Calculated properties

Calculations on the (201) face of monoclinic LaAc4Pt4 [C2/m] with r2SCAN meta-GGA yield a WF of 2.79 eV.

With r2SCAN meta-GGA, we obtain for Mg3HgSe4 [P-43m] a calculated bandgap of 1.83 eV.

With r2SCAN meta-GGA, we obtain for a neutral O vacancy in perovskite PbRuO3 [Pnma] (O-rich) a ΔE_f of 3.50 eV.

Calculations on SrIn2O4 [Pnma] with r2SCAN meta-GGA yield a high-frequency dielectric constant ε_∞ (r2SCAN) of 4.17.

Calculations on In2SiF6 [Fm-3m] with PBE0 (remark: without LO-TO splitting) yield a top zone-centre optical mode of 717 cm^-1.

With r²SCAN+U+rVV10, we obtain for PbNi(BO3)2 [R-3] a net magnetization of 0.00 μ_B/atom.

Calculations on hexagonal BaTiGe3O9 [P-6c2] with r2SCAN meta-GGA yield a mass per unit volume of 4.42 g/cm^3, an energy relative to competing phases of 19 meV per atom and a cohesive energy E_c of 5.54 eV atom⁻¹.

With r2SCAN meta-GGA, we obtain for hexagonal SrPdSi [P6_3/mmc] a bulk modulus B of 71 GPa.

With r2SCAN meta-GGA, we obtain for Zr2PbC [P63/mmc] an enthalpy of formation of -0.79 eV atom⁻¹.

With r²SCAN+rVV10, we obtain for the (11-1) surface of KLuGe2O6 [C2/c] an ionization potential of 5.78 eV.

Calculations on the (001) face of tetragonal Pb4CrSn11Te16 [I4/mmm] with r²SCAN+rVV10 yield an E_surf of 0.34 J/m^2.

With r²SCAN+rVV10, we obtain for Ag3SiTe4 [I-42m] a cell volume per atom of 30.0 Å³ per atom.

Calculations on tetragonal Sr4AlTi2NbO12 [I4/mmm] with r²SCAN+rVV10 yield a G of 121 GPa and a Young's modulus of 298 GPa.

With r²SCAN+rVV10, we obtain for triclinic PuPS4 [P-1] (remark: the magnetic order is undecided) a maximum on-site magnetic moment of 4.74 μB, a saturation magnetization of 0.40 T and an energetic preference for ferromagnetism over the lowest-lying alternative ordering of 0.0 meV per magnetic atom.

With r2SCAN meta-GGA, we obtain for tetragonal MnFe4B2P [I4/mcm] a net magnetization of 1.40 μ_B/atom. As measured, MnFe4B2P (alloy, tetragonal Cr5B3 type, I4/mcm) has a saturation moment per atom of 0.9387 μB (5 K, SQUID magnetometry).

With r2SCAN meta-GGA, we obtain for S_i in tetragonal Ta5Ge3 [I4/mcm] (remark: with the framework broken) a binding energy (BE) of one additional S atom of -2.47 eV.